We ran DFT (r2SCAN) on cubic BaZrO3 [Pm-3m] and found that its a is 4.206 Å. As measured, BaZrO3 (Pm-3m) has a = 4.192 Å (cubic perovskite, powder, 300 K, X-ray diffraction). When a sheet of Hf2Zr2S5Se3 [#8] (2 layers) is calculated with DFT (LDA), the CBM effective mass is 0.34 m₀. We ran SCAN on a sheet of I-Cu2WS4 (1 layer) and found that its E_vac − E_VBM is 5.9 eV. We ran DFT (LDA) on a neutral vacancy on the Na sublattice in Na2ClBr [#166] (28-atom cell) (remark: doubtful: the moment doesn't fit the electron count, so bands are partly filled on this k-mesh) and found that its theoretical maximum gap around the Fermi energy is 4.342 eV and its theoretical energy of the lowest unoccupied state relative to the highest occupied state is 0.000 eV.